Relaxed structures from a DFT study of C on Zr's site in ZrSiO4 (I41/amd)

They can include metastable forms and reference structures, such as a clean host or a free molecule. Learned potentials proposed many of the starting structures, and made any amorphous part.

A periodic cell (CO168Si42Zr41, charge +4), relaxed in r2SCAN:
252
Lattice="-13.2452 0 5.988 -6.6226 -13.2452 0 3.3113 3.3113 14.9701" pbc="T T T"
O -4.765 -8.561 0.456
Si -3.391 -5.005 0.768
O -6.607 -12.638 1.125
O -6.245 -10.121 1.252
C -5.521 -9.071 1.371
O -9.907 -12.781 1.815
O -3.371 -6.245 1.833
O -3.339 -3.773 1.827
Zr -3.293 -1.638 2.231
Si -6.55 -11.563 2.299
O -5.446 -8.444 2.53
Si -6.643 -4.439 2.523
O -5.409 -1.687 2.65
O -1.208 -1.614 2.652
O -7.965 -8.241 2.764
O -12.007 -11.562 3.323
O -7.809 -11.455 3.271
O -7.881 -4.962 3.317
O -5.379 -4.938 3.293
Zr -9.926 -11.567 3.732
Si -6.616 -1.635 3.742
Si -6.756 -8.291 3.754
Zr -10.013 -4.959 3.753
Zr -3.263 -4.929 3.767
O -3.31 -0.421 4.146
O -9.983 -9.486 4.183
O -3.29 -7.062 4.185
O -9.998 -7.036 4.191
O -9.94 -2.884 4.167
O -3.294 -2.857 4.153
O -6.501 -7.045 4.739
O -6.62 -2.933 4.723
O -13.258 -9.476 4.834
O -6.573 -9.495 4.805
O -13.275 -7.059 4.843
O -6.617 -0.44 4.82
O -0.002 -0.404 4.8
Zr -13.225 -11.574 5.246
Si -9.925 -8.264 5.249
Si -9.927 -1.665 5.241
Si -3.307 -1.634 5.229
Zr -6.595 -11.591 5.272
Zr -13.286 -4.962 5.262
Zr -6.629 -4.999 5.319
O -8.695 -11.576 5.635
O -17.759 -11.588 5.669
O -15.316 -11.576 5.674
O -11.138 -11.577 5.66
O -11.183 -4.957 5.676
O -8.729 -4.981 5.659
O -4.521 -4.967 5.656
O -2.085 -4.956 5.662
O -11.131 -8.268 6.332
O -8.669 -8.252 6.276
O -4.507 -8.278 6.33
O -8.7 -1.668 6.303
O -4.538 -1.656 6.288
O -11.15 -1.64 6.311
O -2.09 -1.636 6.304
O -15.454 -8.301 6.377
Si -16.534 -11.585 6.744
Si -9.909 -11.574 6.722
Zr -13.172 -8.268 6.721
Si -9.949 -4.963 6.736
Si -3.303 -4.962 6.74
Zr -13.239 -1.649 6.738
Zr -6.618 -1.63 6.747
Zr -6.581 -8.298 6.756
O -6.627 -3.748 7.142
O -6.6 -10.375 7.16
O -13.232 -10.341 7.163
O -13.271 -6.182 7.168
O -6.621 -6.186 7.151
O -13.272 -3.735 7.165
O 0.014 0.437 7.161
O -6.61 0.459 7.157
O -9.895 -10.352 7.794
O -16.571 -10.341 7.821
O -9.934 -6.18 7.809
O -3.3 -6.18 7.814
O -9.941 -3.739 7.802
O -3.308 -3.739 7.804
O -9.905 0.452 7.824
O -3.291 0.451 7.793
Si -13.219 -11.567 8.232
Zr -9.876 -8.264 8.24
Zr -3.272 -8.281 8.244
Si -13.246 -4.956 8.239
Si -6.628 -4.96 8.227
Zr -9.928 -1.655 8.23
Zr -3.304 -1.638 8.211
Si 0.019 1.65 8.24
Zr -16.303 -8.259 8.375
O -7.8 -8.276 8.643
O -12.032 -1.608 8.639
O -7.836 -1.635 8.641
O -5.402 -1.628 8.639
O -14.352 -8.256 8.685
O -11.956 -8.258 8.656
O -5.373 -8.278 8.658
O -1.219 -1.672 8.668
O -18.591 -11.56 9.328
O -12.001 -11.572 9.3
O -14.442 -11.548 9.303
O -14.469 -4.975 9.307
O -12.028 -4.95 9.306
O -7.847 -4.96 9.291
O -5.405 -4.961 9.284
O 1.237 1.649 9.309
O -1.2 1.655 9.306
Zr -9.91 -11.565 9.709
Si -6.591 -8.281 9.733
Zr -9.941 -4.956 9.724
Zr -3.32 -4.956 9.712
Si -13.241 -1.632 9.728
Si -6.619 -1.631 9.716
Zr -16.5 -11.617 9.757
Si -13.12 -8.255 9.769
Si -0.006 -1.67 9.751
O -9.945 -2.865 10.145
O -3.337 -2.867 10.132
O -3.293 -0.414 10.138
O -16.512 -9.477 10.17
O -9.898 -9.476 10.153
O -3.277 -7.054 10.174
O -9.9 -7.039 10.154
O -9.934 -0.435 10.157
O -13.186 -9.479 10.816
O -6.615 -9.501 10.801
O -6.603 -7.057 10.799
O -13.19 -7.033 10.819
O -13.246 -2.856 10.795
O -6.62 -2.852 10.781
O -0.018 -0.452 10.828
O -6.63 -0.412 10.79
Zr -13.216 -11.567 11.228
Si -9.899 -8.256 11.228
Si -3.286 -8.312 11.198
Zr -6.639 -4.957 11.18
Zr -13.225 -4.946 11.245
Si -9.95 -1.656 11.229
Si -3.327 -1.643 11.181
Zr 0.015 1.655 11.223
Si -16.527 -8.273 11.271
O -4.559 -4.976 11.617
O -8.707 -4.945 11.644
O -4.513 1.7 11.641
O -2.071 1.694 11.644
O -17.747 -11.588 11.657
O -15.309 -11.593 11.653
O -11.146 -4.942 11.66
O -2.126 -4.882 11.701
O 2.094 1.635 11.655
O -4.517 -8.367 12.257
O -15.299 -8.264 12.316
O -8.683 -8.254 12.305
O -11.116 -8.249 12.306
O -11.161 -1.651 12.31
O -2.137 -1.682 12.307
O -8.725 -1.647 12.295
O -4.543 -1.6 12.268
Zr -13.205 -8.262 12.749
Zr -6.6 -8.281 12.717
Si -3.373 -5.12 12.696
Si -9.92 -4.937 12.721
Zr -13.247 -1.654 12.736
Zr -0.015 -1.663 12.742
Zr -6.667 -1.619 12.691
Si -9.906 1.655 12.73
Si -3.293 1.746 12.694
O -6.597 -6.164 13.127
O -6.631 -3.703 13.096
O -6.589 0.445 13.149
O -13.224 -10.358 13.154
O -6.603 -10.376 13.151
O -13.238 -6.171 13.163
O -13.247 -3.74 13.158
O -0.041 0.409 13.175
O -3.315 -6.354 13.657
O -16.527 -10.367 13.791
O -9.913 -10.316 13.802
O -9.903 -6.15 13.804
O -3.629 -3.795 13.826
O -9.902 -3.732 13.811
O -9.91 0.436 13.803
O -3.3 0.514 13.772
Zr -3.283 -8.329 14.108
Si -6.652 -4.916 14.135
Zr -3.362 -1.468 14.082
Zr -9.899 -8.219 14.215
Si -13.242 -4.956 14.237
Zr -9.939 -1.643 14.235
Si -6.604 1.667 14.221
Si 0.001 1.652 14.222
O -7.804 -8.26 14.641
O -7.822 -1.646 14.634
O -14.429 -8.274 14.658
O -11.988 -8.252 14.656
O -5.347 -8.222 14.651
O -12.028 -1.669 14.67
O -5.361 -1.689 14.667
O -1.364 -1.739 14.726
O -5.329 -4.856 15.205
O -4.022 -4.213 15.158
O -14.459 -4.96 15.322
O -12.023 -4.953 15.313
O -7.747 -4.968 15.309
O -7.819 1.655 15.299
O -5.374 1.657 15.285
O -1.222 1.663 15.296
O 1.22 1.655 15.299
Si -13.21 -8.272 15.727
Si -6.581 -8.245 15.711
Zr -9.94 -4.943 15.718
Si -6.614 -1.656 15.718
Zr -9.921 1.648 15.712
Zr -3.305 1.774 15.705
O -16.532 -9.511 16.104
O -9.915 -7.022 16.149
O -3.351 -0.491 16.071
O -9.91 -9.46 16.157
O -9.94 -2.876 16.156
O -9.946 -0.441 16.153
O -13.188 -9.503 16.788
O -13.236 -7.058 16.812
O -6.586 -7.017 16.778
O -13.258 -2.883 16.841
O -6.634 -2.869 16.8
O -6.612 -0.435 16.789
Si -9.916 -8.233 17.226
Zr -13.28 -4.978 17.223
Si -9.968 -1.656 17.226
Zr -6.633 1.653 17.209
Zr -6.651 -4.943 17.276
O -8.755 -4.947 17.641
O -8.709 1.641 17.644
O -4.511 1.62 17.621
O -11.211 -4.946 17.681
O -15.304 -8.377 18.25
O -11.134 -8.257 18.298
O -11.188 -1.675 18.307
O -8.756 -1.651 18.308
Zr -13.22 -8.319 18.712
Si -9.968 -4.952 18.72
Si -9.933 1.623 18.71
O -6.598 2.861 19.132
O -13.317 -6.226 19.172
O -13.434 -3.774 19.276
O -9.946 0.419 19.799
O -9.928 2.836 19.794
Si -13.298 -5.044 20.238
O -12.114 -1.683 20.639

A periodic cell (CO168Si42Zr41, charge -2), relaxed in r2SCAN with forces of up to 0.30 eV/Å left:
252
Lattice="-13.2452 0 5.988 -6.6226 -13.2452 0 3.3113 3.3113 14.9701" pbc="T T T"
O -4.415 -8.331 0.385
Si -3.302 -4.953 0.754
O -6.625 -12.691 1.134
C -6.615 -8.966 1.162
O -6.619 -10.2 1.32
O -9.911 -12.811 1.813
O -3.292 -6.157 1.84
O -3.303 -3.727 1.824
Si -6.624 -11.64 2.327
Si -6.623 -4.934 2.252
Zr -3.321 -1.646 2.255
O -5.391 -1.602 2.695
O -1.211 -1.61 2.663
O -7.925 -8.374 2.857
O -5.326 -8.378 2.851
O -12.041 -11.611 3.322
O -7.855 -11.56 3.331
O -7.838 -4.949 3.352
O -5.406 -4.944 3.351
Zr -9.926 -4.975 3.747
Zr -3.322 -4.97 3.75
Si -6.623 -1.633 3.749
Zr -9.969 -11.569 3.75
Si -6.624 -8.282 3.779
O -9.993 -9.523 4.209
O -9.951 -7.04 4.195
O -3.298 -7.039 4.191
O -9.935 -2.867 4.172
O -3.3 -2.863 4.173
O -3.301 -0.422 4.178
O -13.205 -9.504 4.804
O -13.197 -7.054 4.803
O -6.621 -2.854 4.821
O -6.629 -0.422 4.835
O -0.003 -0.41 4.818
O -6.622 -9.499 4.892
O -6.62 -7.052 4.851
Zr -13.253 -11.578 5.246
Si -9.94 -8.277 5.239
Zr -13.243 -4.978 5.236
Zr -6.623 -4.962 5.24
Si -9.937 -1.649 5.241
Si -3.306 -1.645 5.246
Zr -6.626 -11.561 5.297
O -17.804 -11.554 5.669
O -15.351 -11.59 5.66
O -11.165 -11.608 5.679
O -8.717 -11.589 5.679
O -8.714 -4.956 5.683
O -4.532 -4.952 5.681
O -2.089 -4.951 5.676
O -11.156 -4.948 5.674
O -15.242 -8.264 6.243
O -11.146 -8.267 6.335
O -8.719 -8.279 6.319
O -4.524 -8.282 6.316
O -8.72 -1.65 6.317
O -11.159 -1.648 6.315
O -4.527 -1.648 6.318
O -2.086 -1.648 6.319
Si -16.571 -11.585 6.733
Si -9.94 -11.592 6.745
Zr -13.242 -8.268 6.741
Zr -6.627 -8.266 6.745
Si -9.938 -4.959 6.745
Si -3.31 -4.959 6.748
Zr -6.62 -1.652 6.737
Zr -13.246 -1.649 6.733
O -13.24 -10.371 7.163
O -6.626 -10.372 7.196
O -13.233 -6.167 7.162
O -6.624 -6.179 7.176
O -13.243 -3.72 7.173
O -6.627 -3.737 7.168
O -6.628 0.438 7.171
O -0.001 0.439 7.176
O -16.53 -10.393 7.829
O -9.938 -10.373 7.817
O -9.938 -6.178 7.819
O -3.312 -6.184 7.811
O -9.942 -3.738 7.817
O -3.31 -3.739 7.819
O -9.95 0.431 7.797
O -3.311 0.435 7.817
Si -13.237 -11.586 8.238
Zr -16.628 -8.267 8.18
Zr -9.943 -8.277 8.231
Zr -3.313 -8.279 8.214
Si -6.624 -4.957 8.241
Si -13.245 -4.95 8.235
Zr -9.929 -1.649 8.237
Zr -3.311 -1.659 8.253
Si -0.001 1.65 8.258
O -14.475 -8.273 8.642
O -12.028 -8.276 8.676
O -7.851 -8.274 8.66
O -5.407 -8.285 8.66
O -7.845 -1.652 8.659
O -1.215 -1.652 8.663
O -12.031 -1.609 8.654
O -5.407 -1.65 8.66
O -18.636 -11.567 9.317
O -14.453 -11.595 9.312
O -12.019 -11.584 9.31
O -12.025 -4.955 9.308
O -7.846 -4.959 9.311
O -5.403 -4.959 9.306
O -14.46 -4.948 9.312
O -1.222 1.643 9.322
O 1.222 1.65 9.318
Zr -16.524 -11.569 9.735
Si -13.271 -8.277 9.724
Si -6.63 -8.284 9.729
Zr -9.931 -4.966 9.739
Si -6.625 -1.652 9.734
Si 0.005 -1.654 9.736
Si -13.246 -1.631 9.735
Zr -3.309 1.645 9.746
Zr -3.311 -4.969 9.76
O -3.315 -7.083 10.137
O -3.312 -0.44 10.147
O -16.5 -9.522 10.192
O -9.932 -9.505 10.159
O -9.936 -7.061 10.158
O -9.944 -2.866 10.156
O -3.312 -2.872 10.166
O -9.925 -0.429 10.152
O -13.258 -9.496 10.803
O -6.645 -9.507 10.796
O -13.259 -7.056 10.801
O -6.626 -7.065 10.8
O -13.243 -2.857 10.797
O -6.629 -2.874 10.799
O -6.638 -0.427 10.796
O 0.021 -0.43 10.8
Si -16.551 -8.276 11.221
Si -9.938 -8.284 11.226
Si -3.315 -8.314 11.185
Zr -13.252 -4.964 11.224
Zr -6.605 -4.963 11.24
Si -3.311 -1.65 11.247
Si -9.93 -1.647 11.229
Zr 0 1.649 11.243
Zr -6.612 1.652 11.236
O -11.163 -4.969 11.643
O -4.529 -5.01 11.633
O -2.092 -5.01 11.629
O -17.775 -11.602 11.659
O -15.329 -11.61 11.657
O -8.726 -4.966 11.654
O -4.525 1.636 11.66
O -2.091 1.634 11.664
O 2.098 1.652 11.653
O -4.545 -8.37 12.245
O -15.335 -8.266 12.308
O -11.16 -8.285 12.293
O -8.718 -8.281 12.299
O -8.715 -1.657 12.303
O -11.158 -1.639 12.292
O -4.561 -1.609 12.267
O -2.06 -1.607 12.267
Zr -13.248 -8.275 12.72
Zr -6.633 -8.267 12.714
Si -9.948 -4.973 12.725
Zr -13.244 -1.654 12.732
Zr -6.6 -1.661 12.732
Zr -0.02 -1.662 12.736
Si -9.929 1.644 12.723
Si -3.308 1.614 12.746
Si -3.309 -4.995 12.752
O -13.243 -10.367 13.149
O -13.246 -6.182 13.146
O -6.645 -6.19 13.131
O -6.623 -3.756 13.14
O -13.242 -3.743 13.146
O -6.632 0.444 13.147
O -6.619 -10.36 13.155
O 0.023 0.448 13.152
O -3.31 -6.339 13.627
O -3.308 -3.655 13.59
O -16.552 -10.378 13.784
O -9.932 -10.374 13.781
O -9.968 -6.202 13.783
O -9.979 -3.743 13.782
O -9.935 0.428 13.8
O -3.309 0.415 13.83
Zr -3.314 -8.274 14.089
Zr -9.934 -8.286 14.221
Si -13.249 -4.964 14.222
Si -6.649 -4.976 14.231
Zr -9.93 -1.67 14.223
Si -6.622 1.658 14.223
Si 0.008 1.664 14.227
Zr -3.31 -1.804 14.302
O -14.464 -8.283 14.642
O -12.027 -8.279 14.638
O -7.83 -8.283 14.639
O -5.38 -8.242 14.65
O -12.027 -1.652 14.641
O -5.43 -1.629 14.636
O -1.19 -1.623 14.638
O -7.857 -1.654 14.658
O -7.941 -4.954 15.221
O -14.472 -4.962 15.284
O -12.037 -4.968 15.299
O -7.845 1.656 15.29
O -5.409 1.669 15.298
O -1.205 1.671 15.303
O 1.235 1.67 15.293
O -5.52 -5.018 15.353
Si -13.243 -8.281 15.713
Si -6.612 -8.275 15.715
Zr -9.941 -4.969 15.728
Si -6.627 -1.646 15.723
Zr -9.929 1.641 15.71
Zr -3.31 1.644 15.712
O -16.557 -9.522 16.099
O -9.937 -9.493 16.133
O -9.942 -7.065 16.142
O -9.949 -2.871 16.143
O -3.309 -2.765 16.122
O -9.941 -0.438 16.146
O -3.31 -0.321 16.253
O -13.234 -9.5 16.784
O -13.246 -7.064 16.785
O -6.653 -7.082 16.812
O -13.239 -2.876 16.788
O -6.642 -2.849 16.808
O -6.62 -0.42 16.792
Si -9.943 -8.284 17.212
Zr -13.257 -4.964 17.226
Zr -6.554 -4.958 17.162
Si -9.939 -1.658 17.22
Zr -6.612 1.657 17.219
O -8.7 -4.968 17.616
O -8.711 1.648 17.637
O -11.147 -4.969 17.655
O -4.541 1.705 17.663
O -15.33 -8.367 18.233
O -11.16 -8.28 18.288
O -11.155 -1.658 18.295
O -8.717 -1.64 18.289
Zr -13.244 -8.266 18.701
Si -9.902 -4.968 18.703
Si -9.928 1.639 18.709
O -13.227 -6.191 19.121
O -13.248 -3.754 19.131
O -6.636 2.888 19.148
O -9.93 0.431 19.793
O -9.928 2.857 19.784
Si -13.221 -4.976 20.219
O -12.006 -1.651 20.649

A periodic cell (CO168Si42Zr41, charge -4), relaxed in r2SCAN with forces of up to 0.11 eV/Å left:
252
Lattice="-13.2452 0 5.988 -6.6226 -13.2452 0 3.3113 3.3113 14.9701" pbc="T T T"
O -4.385 -8.281 0.393
Si -3.32 -4.968 0.754
O -6.625 -10.471 1.128
O -6.622 -12.91 1.271
C -6.619 -7.377 1.701
O -9.936 -12.841 1.804
O -3.317 -3.736 1.813
O -3.309 -6.16 1.85
Si -6.622 -11.6 2.241
Zr -3.304 -1.659 2.25
Si -6.623 -4.837 2.326
O -5.403 -1.653 2.673
O -1.227 -1.69 2.687
O -8.162 -8.492 3.097
O -5.07 -8.496 3.105
O -12.042 -11.635 3.315
O -7.847 -11.591 3.328
O -7.857 -4.901 3.35
O -5.389 -4.904 3.351
Si -6.616 -8.077 3.459
Zr -9.935 -11.57 3.741
Si -6.621 -1.652 3.747
Zr -9.957 -4.995 3.752
Zr -3.29 -4.994 3.758
O -10.052 -7.022 4.219
O -3.182 -7.021 4.225
O -9.944 -2.88 4.163
O -3.31 -2.883 4.175
O -3.314 -0.441 4.166
O -10.159 -9.568 4.254
O -13.187 -9.501 4.791
O -6.619 -9.446 4.817
O -13.187 -7.037 4.792
O -6.618 -7.013 4.802
O -6.618 -2.868 4.824
O -6.631 -0.435 4.818
O -0.001 -0.424 4.816
Zr -13.24 -11.577 5.229
Zr -6.621 -11.459 5.201
Si -9.971 -8.29 5.22
Zr -13.251 -4.961 5.24
Si -9.934 -1.665 5.238
Si -3.312 -1.657 5.236
Zr -6.62 -4.994 5.272
O -11.171 -11.658 5.684
O -17.743 -11.615 5.653
O -15.317 -11.599 5.662
O -8.721 -11.574 5.663
O -8.724 -4.96 5.678
O -4.52 -4.965 5.683
O -11.168 -4.925 5.683
O -2.074 -4.931 5.692
O -15.2 -8.275 6.197
O -8.738 -8.282 6.285
O -4.492 -8.281 6.294
O -11.148 -1.674 6.314
O -8.712 -1.671 6.308
O -4.531 -1.655 6.313
O -2.095 -1.654 6.312
O -11.153 -8.255 6.355
Zr -6.617 -8.287 6.601
Si -16.538 -11.609 6.735
Si -9.937 -11.595 6.729
Zr -13.231 -8.274 6.742
Si -9.942 -4.956 6.744
Zr -6.626 -1.658 6.733
Zr -13.248 -1.632 6.729
Si -3.303 -4.959 6.753
O -13.229 -10.381 7.161
O -6.621 -10.353 7.166
O -13.236 -6.173 7.162
O -6.625 -6.186 7.162
O -13.255 -3.74 7.154
O -6.622 -3.744 7.178
O -6.63 0.423 7.167
O 0.003 0.446 7.162
O -16.481 -10.419 7.828
O -9.946 -10.375 7.803
O -9.94 -6.174 7.815
O -3.302 -6.176 7.824
O -9.927 -3.742 7.822
O -3.315 -3.736 7.82
O -9.928 0.407 7.797
O -3.295 0.436 7.807
Si -13.241 -11.598 8.232
Si -6.619 -11.579 8.222
Zr -16.611 -8.311 8.176
Zr -9.923 -8.271 8.209
Zr -3.32 -8.269 8.226
Si -13.24 -4.953 8.229
Si -6.622 -4.974 8.239
Zr -9.942 -1.652 8.238
Zr -3.308 -1.653 8.23
O -14.441 -8.272 8.626
O -7.852 -8.273 8.633
O -5.395 -8.279 8.638
O -12.003 -8.276 8.691
O -12.015 -1.691 8.678
O -7.843 -1.661 8.658
O -5.403 -1.648 8.658
O -1.219 -1.641 8.655
O -18.641 -11.59 9.316
O -14.445 -11.62 9.318
O -12.016 -11.593 9.299
O -12.02 -4.954 9.302
O -7.842 -4.967 9.309
O -5.4 -4.967 9.302
O -14.449 -4.941 9.313
O -1.217 1.66 9.297
O 1.222 1.669 9.3
Zr -16.556 -11.562 9.738
Zr -9.929 -11.577 9.717
Si -13.254 -8.275 9.725
Si -6.626 -8.278 9.692
Zr -9.927 -4.966 9.734
Si -6.624 -1.655 9.728
Si -13.245 -1.642 9.736
Si 0.003 -1.642 9.723
Zr -3.31 -4.966 9.768
O -3.311 -2.85 10.146
O -3.313 -0.416 10.13
O -9.922 -9.496 10.151
O -9.927 -7.051 10.156
O -3.31 -7.058 10.163
O -9.922 -2.874 10.169
O -9.921 -0.435 10.153
O -16.317 -9.568 10.254
O -13.249 -9.495 10.806
O -6.647 -9.5 10.771
O -13.251 -7.053 10.804
O -6.627 -7.059 10.773
O -13.238 -2.866 10.813
O -6.626 -2.874 10.797
O -6.626 -0.437 10.8
O 0.016 -0.42 10.79
Si -16.506 -8.287 11.216
Si -9.93 -8.275 11.219
Si -3.31 -8.285 11.236
Zr -13.246 -4.957 11.231
Zr -6.601 -4.975 11.235
Si -9.925 -1.645 11.229
Si -3.311 -1.627 11.21
Zr -6.626 1.656 11.225
Zr 0.004 1.67 11.219
O -11.159 -4.96 11.637
O -4.531 -4.927 11.632
O -2.094 -4.927 11.63
O -4.53 1.66 11.644
O -2.094 1.655 11.643
O -15.312 -11.658 11.684
O -17.763 -11.58 11.655
O -8.723 -4.961 11.657
O 2.093 1.682 11.654
O -4.565 -8.338 12.249
O -15.315 -8.251 12.344
O -11.156 -8.283 12.284
O -8.715 -8.272 12.293
O -11.146 -1.637 12.298
O -8.709 -1.648 12.306
O -4.546 -1.587 12.258
O -2.075 -1.58 12.256
Zr -13.253 -8.272 12.727
Zr -6.6 -8.274 12.706
Si -9.949 -4.96 12.723
Zr -6.614 -1.668 12.725
Zr -0.008 -1.665 12.723
Zr -13.243 -1.618 12.707
Si -9.927 1.648 12.726
Si -3.312 1.655 12.719
Si -3.311 -4.942 12.76
O -6.642 -10.379 13.134
O -6.636 -6.185 13.119
O -6.634 -3.748 13.129
O 0.003 0.433 13.144
O -13.243 -10.372 13.15
O -13.236 -6.173 13.153
O -13.234 -3.729 13.153
O -6.61 0.43 13.156
O -3.313 -6.303 13.559
O -3.31 -3.608 13.63
O -16.537 -10.374 13.793
O -9.939 -10.36 13.78
O -9.997 -6.193 13.773
O -9.99 -3.728 13.775
O -9.946 0.435 13.809
O -3.314 0.447 13.796
Zr -9.934 -8.266 14.209
Si -6.664 -4.97 14.223
Si -13.248 -4.949 14.224
Zr -9.935 -1.655 14.226
Zr -3.311 -1.713 14.166
Si -6.621 1.653 14.222
Si -0.004 1.654 14.215
Zr -3.313 -8.13 14.301
O -12.027 -8.28 14.638
O -7.865 -8.291 14.638
O -5.44 -8.306 14.624
O -5.398 -1.66 14.648
O -1.227 -1.657 14.65
O -12.024 -1.639 14.64
O -14.46 -8.28 14.657
O -7.841 -1.66 14.652
O -7.985 -4.969 15.169
O -14.473 -4.953 15.285
O -12.04 -4.955 15.305
O 1.211 1.645 15.289
O -7.842 1.653 15.292
O -5.402 1.662 15.292
O -1.227 1.658 15.281
O -5.549 -4.975 15.351
Si -13.24 -8.279 15.721
Si -6.64 -8.302 15.71
Zr -9.945 -4.964 15.729
Si -6.615 -1.655 15.723
Zr -9.935 1.677 15.721
Zr -3.309 1.666 15.702
O -16.553 -9.494 16.123
O -9.949 -9.5 16.134
O -9.952 -7.066 16.138
O -9.952 -2.853 16.139
O -9.939 -0.417 16.148
O -3.313 -2.795 16.218
O -3.312 -0.402 16.152
O -13.218 -9.505 16.782
O -13.237 -7.054 16.781
O -6.694 -7.11 16.801
O -13.244 -2.86 16.782
O -6.621 -2.849 16.816
O -6.621 -0.418 16.777
Si -9.945 -8.284 17.212
Zr -13.263 -4.964 17.23
Zr -6.557 -5.004 17.152
Si -9.944 -1.639 17.216
Zr -6.625 1.658 17.223
O -8.726 -4.954 17.588
O -8.718 1.679 17.644
O -4.53 1.654 17.644
O -11.16 -4.956 17.661
O -15.303 -8.336 18.242
O -11.163 -8.275 18.283
O -11.164 -1.648 18.286
O -8.726 -1.624 18.286
Zr -13.268 -8.271 18.715
Si -9.904 -4.957 18.7
Si -9.936 1.698 18.728
O -13.24 -6.181 19.119
O -13.243 -3.742 19.122
O -6.607 2.865 19.137
O -9.943 0.444 19.767
O -9.933 2.898 19.812
Si -13.208 -4.964 20.218
O -12.033 -1.662 20.637
